Q: What does PET-OMAD-S (machine-learned potential) give for Li3PS4 (space group P-43m) (remark: without LO-TO splitting)?
A: The highest zone-center phonon is 527 cm⁻¹.

Task: estimate the PET-MAD-S 1.6 (machine-learned potential) result for intermetallic Mg3Zr2 (space group R-3m, rhombohedral) (biaxial ε_∥ = +1%, (0001) plane).
Answer: lowest optical phonon at the zone centre (negative if imaginary) 57.21 cm⁻¹

Task: estimate the PET-OMat-S (machine-learned potential) result for BaPt2BAs (space group I4mm, tetragonal).
Answer: shear modulus (Hill average) 25.92 GPa, Young's modulus (Hill average) 69.68 GPa, elastic constant C11 132.3 GPa, elastic constant C12 44.46 GPa, elastic constant C13 56.46 GPa and elastic constant C33 95.21 GPa

Task: estimate the SCAN+rVV10 result for In2AlGaSbAs3 (space group Cm).
Answer: electron effective mass 0.04 electron masses

Q: What does mTASK give for AgZnAsSe4 (space group I-4, tetragonal) (remark: doubtful)?
A: The electron effective mass is 0.52 electron masses.

Q: What does DFT-PBEsol give for vanadium titanium oxide (V2TiO5) (space group Cmcm, orthorhombic) (at the lattice parameters of Al2TiO5)?
A: The density of states within about 0.4 eV of the Fermi level is 0.650 states/eV per atom, the spin polarisation near the Fermi level is 75.01 % and the largest spin moment on one atom is 1.352 μB.

Q: What does rev-vdW-DF2 give for barium lanthanum palladium oxide (Ba2LaPdO6) (space group Fm-3m, cubic) (remark: doubtful: it includes the strain energy of another functional's geometry)?
A: The formation energy is -2.35 eV per atom.

Task: estimate the PET-OMAD-S (machine-learned potential) result for indium aluminum gallium nitride (InAl3Ga2N6) (space group Cm, monoclinic).
Answer: formation energy -0.94 eV per atom

Task: estimate the HISS result for vanadium diantimonide (space group I4/mcm, tetragonal) (biaxial ε_∥ = -1%, (110) plane).
Answer: volume 19.0 Å³ per atom
In experiments on unstrained VSb2 (I4/mcm), the volume is 20.18 Å³/atom (293 K, diffraction).

Q: What does PET-MAD-S 1.6 (machine-learned potential) give for Ti2Rh (space group I4/mmm) (+0.5% biaxial strain in the (100) plane) (remark: without LO-TO splitting)?
A: The highest zone-center phonon is 329 cm⁻¹.

Task: estimate the DFT-PBEsol result for intermetallic NbTiMo4 (space group Cmmm, orthorhombic).
Answer: elastic Debye temperature 442.1 K

Task: estimate the r²SCAN+D3(BJ) result for AgF2H (space group P63/mmc, hexagonal).
Answer: static dielectric constant 9.5

Q: What does DFT-PBEsol give for MgZnCdSeTe2 (space group C2) (remark: doubtful)?
A: The static dielectric constant is 10.2.

Q: What does MACE-MPA-0 (machine-learned potential) give for intermetallic PdIn2 (space group I4/mcm, tetragonal) (biaxial ε_∥ = -1.6%, (100) plane) (remark: without LO-TO splitting)?
A: The highest zone-center phonon is 188 cm⁻¹.

Task: estimate the PET-MAD-S 1.6 (machine-learned potential) result for intermetallic VNb2W3 (space group P4/mmm, tetragonal).
Answer: lowest optical phonon at the zone centre (negative if imaginary) 74.05 cm⁻¹

Q: What does DFT-HSE06 give for LiFe2Si (space group Fm-3m)?
A: The density of states within about 0.2 eV of the Fermi level is 0.317 states/eV per atom, the spin polarisation near the Fermi level is -48.06 % and the largest spin moment on one atom is 3.276 μB.

Q: What does DFT-r2SCAN give for GdScO3 (space group Pnma) (-2% uniaxial strain along [001])?
A: The lowest optical phonon at the zone centre (negative if imaginary) is 85.94 cm⁻¹.

Q: What does PET-MAD-S 1.6 (machine-learned potential) give for yttrium scandium carbide (Y3ScC2) (space group R-3m, rhombohedral)?
A: The bulk modulus is 51 GPa.

Q: What does DFT-PBEsol give for TiTaCuC (space group R3m)?
A: The lowest optical phonon at the zone centre (negative if imaginary) is 113.5 cm⁻¹.

Task: estimate the B1WC result for Ga3NP2 (space group Imm2, orthorhombic).
Answer: computed smallest direct gap 1.214 eV

Q: What does DFT-PBEsol give for Rb2SeO2F4 (space group I4/mmm, tetragonal)?
A: The bulk modulus is 18 GPa.

Q: What does rVV10 give for GeAs2Te4 (space group R-3m, rhombohedral)?
A: The computed smallest direct gap is 0.284 eV.

Task: estimate the DFT-PBEsol result for scandium aluminum nitride (ScAl5N6) (space group P3m1, trigonal) (biaxial ε_∥ = +1.5%, (0001) plane).
Answer: computed band gap 2.99 eV

Q: What does DFT-r2SCAN give for IrPS (space group Pmn21, orthorhombic)?
A: The hole mass (harmonic mean over directions) is 0.410 m_e.